DFT results

KZnAs [Pnma] | HSE06+D3 | volume 20.9 Å³ per atom [experiment: KZnAs (P63/mmc): volume = 26.43 Å³/atom (diffraction)]
sodium bismuthate(V) [Cmcm, #63] | r²SCAN | volume 13.2 Å³ per atom [experiment: NaBiO3 (R-3): volume = 14.31 Å³/atom (diffraction)]
KAsF6 [P3m1] | r2SCAN+rVV10 | volume 15.3 Å³ per atom [experiment: KAsF6 (R-3): volume = 14.17 Å³/atom (291 K, diffraction)]
Ta₂W₅Ru [Fmmm, #69] | GGA-PBE | volume 16.3 Å³ per atom
PtSnS [Pmn21] | r²SCAN | volume 20.2 Å³ per atom
K₂HI₂O₆Cl [Pca2₁, #29] | r²SCAN | volume 17.7 Å³ per atom
SnPH2I [Immm] | optB86b-vdW | volume 24.4 Å³ per atom
SrPd₃As [P4mm, #99] | r²SCAN | volume 19.9 Å³ per atom